Simulation summary

With PBE+D3(BJ), we obtain for skippenite (Bi$_2$Se$_2$Te) (uniaxial strain ∥ [11-20]: +1.6%) a calculated electronic band gap of 0.48 eV. As measured, unstrained Bi2Se2Te (alloy, R-3m) has a band gap of 0.25 eV (ARPES at 10-80 K).

With DFT (PBE), we obtain for Ge$_2$SSe (space group Pmm2, No. 25) a volume per atom of 22.3 Å^3/atom.

With DFT (PBE), we obtain for tetragonal InTe (under 6 GPa) a cell parameter a of 7.969 Å, a length of lattice vector c of 6.986 Å, a theoretical density of 7.258 g cm⁻³, a mean nearest-neighbor separation of 2.965 Å, a minimum first-shell distance around Te of 2.831 Å and a distance from Te to its farthest first-shell neighbor of 2.831 Å. Experiment gives InTe (I4/mcm) at ambient pressure a = 8.444, c = 7.136 Å. Experiment gives InTe (tetragonal, I4/mcm) at ambient pressure a density of 6.29 g/cm³.

With PBE+D3(BJ), we obtain for Zn$_2$BiBr (space group P3m1, No. 156) a DOS within ~0.2 eV of E$_F$ of 0.180 states/eV per atom and a Fermi-surface average of v$_F$ of 4.234 10⁵ m/s.

Calculations on Pt2NCl (space group P-4m2) (+0.8% biaxial strain in the (001) plane) with PET-OMat-S (machine-learned potential) yield an E(ε) − E(0) of 0.793 meV atom⁻¹ and a mean biaxial stress (tension positive) of 0.996 GPa.

With r2SCAN meta-GGA, we obtain for cubic Ag$_2$O (space group Pn-3m, No. 224) (under 2 GPa) a volume per atom of 17.5 Å^3/atom. Measurements on Ag2O (Pn-3m) at ambient pressure find a volume of 17.98 Å³/atom (diffraction).

Calculations on chalcopyrite CuGaTe$_2$ (+1.6% (001) biaxial strain) with DFT (PBE) yield a (001) out-of-plane strain of -1.737 %.

With rev-vdW-DF2, we obtain for InSb-I (uniaxial strain ∥ [111]: +1.2%) a volume per atom of 36.8 Å^3/atom. When unstrained InSb (F-43m) is measured, the volume is 33.98 Å³/atom (diffraction).

With GW (G0W0 from PBE), we obtain for AuAlF$_4$ (space group Cmmm, No. 65) (same cell size and shape as AgAlF$_4$) a calculated minimum direct band gap of 3.120 eV.

With DFT (PBEsol), we obtain for BaLiAgGeSe$_4$ (space group I-4, No. 82) (uniaxial strain ∥ [001]: +3%) (remark: without LO-TO splitting) a highest-frequency Γ mode without LO–TO splitting of 325 cm⁻¹.

Calculations on SnSi$_5$C$_6$ (space group P31m, No. 157) with DFT-LDA yield a directional harmonic mean hole mass ⟨1/m$_h$*⟩⁻¹ of 0.664 m_0.

Calculations on FeCo9 (space group Amm2) (-3% uniaxial strain along [010]) with DFT (PBE) yield a DOS within ~0.2 eV of E$_F$ of 0.941 states/eV per atom, a DOS spin polarization near E$_F$ of -64.74 %, a largest single-site spin moment (m$_{max}$) of 2.486 μ_B, an E(ε) − E(0) of 8.533 meV atom⁻¹ and an applied uniaxial stress (σ > 0 for tension) of -8.799 GPa.

Calculations on BaZrAl$_8$ (space group C2/m, No. 12) (uniaxial strain ∥ [010]: +2.4%) with r2SCAN meta-GGA (remark: doubtful) yield an E(ε) − E(0) of 2.959 meV atom⁻¹.

With PBE+D3(BJ), we obtain for CdSn2ZnO4 (space group P4mm) (at 1.5 GPa) a calculated minimum direct band gap of 0.622 eV.

Calculations on In (space group P6$_3$/mmc, No. 194) with DFT (PBE) yield a cell parameter a of 3.375 Å, a length of lattice vector c of 11.01 Å, a theoretical density of 7.026 g cm⁻³ and a mean nearest-neighbor separation of 3.372 Å. In the lab, In (I4/mmm) shows a density of 7.36 g/cm³ (273 K).

With vdW-DF2, we obtain for AlScN$_2$ (space group P3m1, No. 156) a directional harmonic mean hole mass ⟨1/m$_h$*⟩⁻¹ of 0.480 m_0.

Calculations on HfTi$_3$O$_8$ (space group C2/m, No. 12) (uniaxial strain ∥ [010]: -1.5%) with DFT (PBE) yield a directional harmonic mean hole mass ⟨1/m$_h$*⟩⁻¹ of 3.015 m_0.

With PBE+D3, we obtain for Al$_2$NP (space group R3m, No. 160) (remark: doubtful: the k-mesh, or the interpolation on it, may be too coarse) an isotropic shear modulus μ (Hill approximation) of 56.24 GPa, a VRH Young's modulus of 144.7 GPa, a stiffness matrix element C11 of 183.0 GPa, a stiffness matrix element C12 of 73.42 GPa, a stiffness matrix element C13 of 57.94 GPa and a stiffness matrix element C33 of 282.9 GPa.

With DFT-LDA, we obtain for CuGaSe$_2$ (space group P3m1, No. 156) a DOS within ~0.2 eV of E$_F$ of 0.172 states/eV per atom and a Fermi-surface average of v$_F$ of 2.605 10⁵ m/s.

Calculations on Ca$_3$SnI$_8$ (space group P3m1, No. 156) (+1% biaxial strain parallel to (0001), zero out-of-plane strain) with DFT-LDA (remark: doubtful) yield a directional harmonic mean hole mass ⟨1/m$_h$*⟩⁻¹ of 1.897 m_0.

Calculations on Ru$_2$Cl$_3$Br$_3$ (space group Pm, No. 6) (+0.5% (001) biaxial strain) with DFT (PBE) yield a calculated electronic band gap of 0.00 eV.

Calculations on Hg$_4$S$_3$Se (space group P3m1, No. 156) with PET-MAD-S 1.6 (machine-learned potential) yield an isotropic shear modulus μ (Hill approximation) of 12.93 GPa, a VRH Young's modulus of 35.80 GPa, a stiffness matrix element C11 of 69.68 GPa, a stiffness matrix element C12 of 45.91 GPa, a stiffness matrix element C13 of 37.76 GPa and a stiffness matrix element C33 of 82.12 GPa.

With rev-vdW-DF2, we obtain for Br2NbP2W (space group P-6m2) (+1.6% equibiaxial strain in (0001)) a DOS within ~0.2 eV of E$_F$ of 0.731 states/eV per atom, an E(ε) − E(0) of 3.827 meV atom⁻¹ and a mean biaxial stress (tension positive) of 1.969 GPa.

Calculations on AuAlBr$_4$ (space group Cmmm, No. 65) with PBE+D3(BJ) (remark: doubtful: the gap is so narrow that the bands may be crossed or inverted) yield a calculated minimum direct band gap of 0.275 eV.